Compound & Space group & System & lab value & Method & Remark & Result \\
\hline
γ-TaNO & - & lead dopant on a tantalum site (Pb$_{\mathrm{Ta}}$) (next to 4 N and 2 O), site fraction 1/16 & - & HSE06 hybrid DFT & - & lattice constant a 13.17 Å; lattice constant b 3.843 Å; lattice constant c 6.761 Å; mean distance from the doped site to its 6 nearest neighbours 2.262 Å; change in volume per atom 1.681 % \\
V4FeGe3 & C2/c & Os substituting for Fe, 1 in 4 & - & r2SCAN meta-GGA & doubtful & lattice constant a 10.64 Å; lattice constant b 9.481 Å; lattice constant c 4.815 Å \\
rhombohedral BaGe$_{7}$P$_{12}$ & R-3, No. 148 & - & - & HISS & - & bulk modulus 55 GPa \\
In4PAs3 & Pmn21 & - & - & DFT (PBEsol) & - & bulk modulus 58 GPa \\
monoclinic Y$_{2}$Fe$_{2}$CSi$_{2}$ & C2/m, No. 12 & - & - & SCAN & doubtful: it includes the strain energy of another functional's geometry & formation energy -0.65 eV/atom \\
tetragonal TaAu$_{2}$Cu & P4/mmm, No. 123 & - & - & PET-OMat-S (machine-learned potential) & - & bulk modulus 154 GPa \\
tetragonal TiNbGa$_{6}$ & P4/mmm, No. 123 & silicon dopant on a gallium site (Si$_{\mathrm{Ga}}$) (next to 8 Ga and 4 Nb), site fraction 1/24 & - & r2SCAN meta-GGA & - & density of states within about 0.4 eV of the Fermi level 0.231 states/eV per atom \\
BaScAu & P4/nmm & (100) surface, 12.0 Å film & - & r2SCAN meta-GGA & - & work function 2.52 eV \\
cubic HfIrCoIn & F-43m, No. 216 & rhodium dopant on a cobalt site (Rh$_{\mathrm{Co}}$), site fraction 1/8 & - & r2SCAN meta-GGA & - & substitution energy -1.13 eV \\
tetragonal Rh$_{3}$Pd & P4/mmm, No. 123 & - & - & DFT (PBEsol) & - & formation energy 0.04 eV/atom \\
Rb2OsF6 & Fm-3m & (110) surface, 12.2 Å film & - & r2SCAN meta-GGA & - & net magnetic moment 0.22 μB/atom \\
monoclinic Mo$_{2}$SSe$_{2}$Te & Cm, No. 8 & sheet, 2 monolayers & - & DFT-LDA & doubtful & ionization energy 5.49 eV \\
orthorhombic Mg$_{2}$PtPd$_{3}$ & Cmmm, No. 65 & - & - & DFT (PBEsol) & - & volume 15.2 Å³/atom \\
hexagonal Hf$_{2}$Co$_{3}$Ge & P6$_{3}$/mmc, No. 194 & (10-10) facet, 8.6-Å-thick slab & - & optPBE-vdW & - & density of states within about 0.2 eV of the Fermi level 1.008 states/eV per atom \\
MgHfZn2 & Fm-3m & Cu substituting for Mg, 1 in 8 & - & r2SCAN meta-GGA & - & lattice constant a 6.459 Å; mean distance from the doped site to its 8 nearest neighbours 2.706 Å; change in volume per atom -1.665 % \\
In6Ga2TeSe5S2 & Cm & - & - & PBEsol+D3 & doubtful: it includes the strain energy of another functional's geometry & energy of mixing from In3GaSe3S and In3GaTe3S in the R3m structure 8.934 meV/atom \\
cubic Ti$_{3}$Cu & Pm-3n, No. 223 & neutral vacant titanium site (Va$_{\mathrm{Ti}}$), 32 atoms/cell & - & DFT (PBEsol) & - & density of states within about 0.4 eV of the Fermi level 1.257 states/eV per atom \\
triclinic H$_{2}$CuSeO$_{5}$ & P-1, No. 2 & phosphorus dopant on an oxygen site (P$_{\mathrm{O}}$) (site 5 of 5), site fraction 1/20 & - & HSE06 hybrid DFT & - & calculated gap between filled and empty levels 1.303 eV; net spin moment of the cell 5 μB; largest spin moment on one atom 0.800 μB \\
monoclinic Sb$_{2}$SeTe$_{2}$ & P2$_{1}$/m, No. 11 & neutral vacant antimony site (Va$_{\mathrm{Sb}}$) (next to 1 Se and 5 Te), 40 atoms/cell & undoped Sb2SeTe2 (alloy, R-3m): band gap 0.38 eV (4.2 K, infrared transmission) & HSE06+D3(BJ) & - & calculated widest gap near the Fermi level 0.690 eV; calculated gap between filled and empty levels 0.000 eV \\
monoclinic YScMn$_{2}$CSi$_{2}$ & Cm, No. 8 & (010) facet, 5.5-Å-thick slab & - & HSE06 hybrid DFT & - & density of states within about 0.2 eV of the Fermi level 0.383 states/eV per atom; spin polarisation near the Fermi level 10.50 %; largest spin moment on one atom 3.294 μB \\
strontium monoxide (SrO) & - & (10-11) film, approx. thickness 15 Å, S instead of the outermost O & - & HSE06 hybrid DFT & - & calculated band gap 2.13 eV \\
tetragonal W$_{3}$RuIr$_{2}$ & P4/mmm, No. 123 & (101) facet, 8.0-Å-thick slab & - & DFT (PBEsol) & - & work function 4.71 eV \\
hexagonal Ti$_{3}$Ir$_{2}$NiAl$_{3}$ & P-62m, No. 189 & neutral aluminum antisite on the titanium site (Al$_{\mathrm{Ti}}$), 27 atoms per supercell, pure elements as reference & - & DFT (PBEsol) & - & formation energy 0.46 eV \\
Y8SnSb3Te4 & R-3m & neutral Te-on-Sb antisite, 32-atom cell, from the pure elements & - & mBEEF & doubtful: it includes the strain energy of another functional's geometry & formation energy -0.18 eV \\
YAgSn & - & (10-10) film, approx. thickness 8 Å, Zn instead of the outermost Ag & - & vdW-DF-C09 & - & density of states within about 0.2 eV of the Fermi level 0.643 states/eV per atom \\
orthorhombic Mo$_{2}$Ir$_{3}$B$_{5}$ & Imm2, No. 44 & neutral vacant iridium site (Va$_{\mathrm{Ir}}$) (4-fold site), 50 atoms per supercell, pure elements as reference & - & r2SCAN meta-GGA & - & formation energy 3.40 eV \\
monoclinic PdCu$_{4}$ & C2/m, No. 12 & neutral interstitial boron atom (B$_{\mathrm{i}}$), 30 atoms/cell & - & rev-vdW-DF2 & - & density of states within about 0.4 eV of the Fermi level 0.318 states/eV per atom \\
orthorhombic La$_{4}$RhAg$_{3}$ & Pmm2, No. 25 & - & - & HISS & - & density of states within about 0.4 eV of the Fermi level 0.672 states/eV per atom \\
cubic Sr$_{2}$P & Fd-3m, No. 227 & (001) facet, 9.3-Å-thick slab & - & r2SCAN+D3(BJ) & - & work function 2.68 eV \\
tetragonal Hg$_{4}$S$_{2}$SeTe & I-42m, No. 121 & bismuth dopant on a tellurium site (Bi$_{\mathrm{Te}}$), site fraction 1/4 & - & PET-OMat-S (machine-learned potential) & - & substitution energy 1.13 eV \\
tetragonal Cr$_{2}$PtRh$_{5}$ & P4/mmm, No. 123 & dopants far apart & - & vdW-DF-cx & - & density of states within about 0.4 eV of the Fermi level 1.054 states/eV per atom; spin polarisation near the Fermi level 34.72 %; net spin moment of the cell 6.169 μB; largest spin moment on one atom 2.136 μB \\
hexagonal NbMoCo$_{4}$ & P-6m2, No. 187 & iridium dopant on a cobalt site (Ir$_{\mathrm{Co}}$) (site 2 of 3), site fraction 1/24 & - & r2SCAN meta-GGA & doubtful: the cells may be in different spin or electronic states, so their differences needn't come from the stated change & density of states within about 0.4 eV of the Fermi level 1.060 states/eV per atom \\